First-principles data

formula  symmetry  functional  remark  enthalpy of formation [eV atom⁻¹]  observed
TaIrCo2  Amm2, no. 38  DFT (r2SCAN)  -  -0.3  -
Mo2FePt9  P4/mmm, no. 123  PET-OMat-S (machine-learned potential)  -  -0.2  -
Hg2Cd3Se4Te  Imm2, no. 44  DFT (r2SCAN)  -  -0.5  -
LiCoO2  P63/mmc, no. 194  DFT (PBEsol)  -  -1.5  LiCoO2 (R-3m): formation enthalpy -678.1 kJ/mol, or -1.757 eV/atom (powder, 298 K, high-temperature oxide melt drop solution calorimetry)
YLuTi2O6  P-3m1  DFT (r2SCAN)  -  -3.5  -
HfCo4Ge6  I-42m, no. 121  rVV10  doubtful: it includes the strain energy of another functional's geometry  -0.2  -
TlAgMnSnCl6  R3  MS2  doubtful: it includes the strain energy of another functional's geometry  -0.9  -
rocksaline MgWN2  -  r2SCAN+SOC  -  -1.1  -
Y2ScInN4  I-4m2, no. 119  PET-MAD-S 1.6 (machine-learned potential)  -  -1.5  -
LaNiAs2  P4/nmm, no. 129  MS2  doubtful: it includes the strain energy of another functional's geometry  -1.0  -
Zr2FeAl3  P63/mmc  SOGGA11  not the ground state  -0.5  -
Mn2Fe3Sn3  Pmmm, no. 47  SevenNet-0 (machine-learned potential)  -  0.1  -